According to DFT-r2SCAN, PtAgCuAl in P42/mmc has a DOS near E_F (about ±0.2 eV) of 0.391 states/eV per atom.
According to DFT-PBEsol, PbSi₄C₅ in R3m (remark: without LO-TO splitting) has a highest-frequency Γ mode without LO–TO splitting of 915 1/cm.
According to DFT-PBEsol, V₃Mo₃Pd₂ in R32 has a wavenumber of the lowest-lying optical phonon at the Brillouin zone centre (negative if imaginary) of 103.6 1/cm.
At the rVV10 level, Hf₂ZrTe₃S₂Se in Cm shows a DOS near E_F (about ±0.4 eV) of 0.230 states/eV per atom and a ΔE_mix vs. Cm Hf₂ZrS₅Se and Cm Hf₂ZrTe₅Se of 12.29 meV per atom.
According to DFT-PBEsol, CsSrBiBr6 in P312 (+1.6% biaxial strain in the (11-20) plane) has a cell volume per atom of 44.3 A^3/atom.
At the DFT (LDA) level, Co₇Cu in Fm-3m shows a formation energy from the elements of 0.08 eV per atom.
According to DFT-HSE06, Li₂Sn₂BrCl₅ in P1 (remark: without LO-TO splitting) has a highest-frequency Γ mode without LO–TO splitting of 286 1/cm.
At the DFT-r2SCAN level, TiPd₇ in Fm-3m (+3% equibiaxial strain in (001), other strain components zero) shows a calculated energy gap of 0.00 eV.
According to r²SCAN+D3(BJ), RbK₂Ag₃Sb₂ in R-3m has a ΔE_mix vs. R-3m K₃Ag₃Sb₂ and R-3m Rb₃Ag₃Sb₂ of -14.00 meV per atom.
At the DFT-r2SCAN level, Cd₂Hg₂SeS₂Te in Pm (+1% [010] uniaxial strain) (remark: without LO-TO splitting) shows a highest-frequency Γ mode without LO–TO splitting of 257 1/cm.
At the DFT-PBEsol level, TiPdB in P-3m1 shows a wavenumber of the lowest-lying optical phonon at the Brillouin zone centre (negative if imaginary) of 76.89 1/cm, a 300 K lattice-scattering resistivity in the basal plane of 5.263 μΩ·cm, a 300 K lattice-scattering resistivity along c of 53.66 μΩ·cm, an EPC constant λ of 0.188 and an electron mean free path at room temperature of 14.88 nm.
At the DFT-PBEsol level, Al₄S₂TeSe₃ in P1 shows a cell volume per atom of 24.9 A^3/atom.
According to OFR2, Rb₂In₂PbSn in P4mm (under +5.4% shear between [001] and [110]) has an energy difference ΔE with respect to the unstrained lattice of 2.210 meV per atom and a σ_shear of 0.398 GPa.
At the DFT-HSE06 level, BaPtZn2Ge in I4mm shows a calculated energy gap of 0.00 eV.
According to DFT-PBEsol, chalcopyrite LiInSe2 in I-42d has a cell volume per atom of 25.8 A^3/atom.
According to B1WC, Ba₄SSe₃ in Cmmm (+2.4% equibiaxial strain in (100), other strain components zero) has a calculated energy gap of 2.95 eV.
According to DFT-r2SCAN, AgAlO2 in Pna21 (-2.4% biaxial strain in the (001) plane) has a longest O–X distance (X = first-shell neighbor) of 1.755 Å and a lattice strain Δd/d_0 of the (001) planes of 2.313 %.
According to MACE-MPA-0 (machine-learned potential), KNa₂PO₃S in Cm has a Voigt–Reuss–Hill shear modulus of 19.64 GPa, a VRH-averaged elastic modulus E of 50.02 GPa, a VRH Poisson's ratio of 0.273, an isotropic aggregate V_P of 5.160 km s⁻¹, a transverse elastic wave velocity in the polycrystal of 2.881 km s⁻¹ and a θ_D from the mean sound velocity of 369.9 K.
At the TM level, TiMoPtNi in Pmmm shows a formation energy from the elements of -0.39 eV per atom.
According to M08-SO, Ba₃In₂O₆ in I4/mmm (+2% equibiaxial strain in (110), other strain components zero) has a calculated energy gap of 4.31 eV. When unstrained Ba3In2O6 (tetragonal, I4/mmm) is measured, the band gap is 2.8 eV (powder).
According to DFT-HSE06, HfTi₂FeOs₂Al₆ in Imm2 has a calculated energy gap of 0.66 eV.
At the DFT-HSE06 level, Cu₂CdGeS₂Te₂ in Fmm2 shows an electron effective mass of 0.13 m₀.
According to mBEEF, ScCd₂BiO₆ in R3 has a calculated energy gap of 1.58 eV.
According to DFT-PBEsol, SrPdF₆ in Fm-3m ((001) plane strained biaxially by +1%) (remark: without LO-TO splitting) has a highest-frequency Γ mode without LO–TO splitting of 601 1/cm.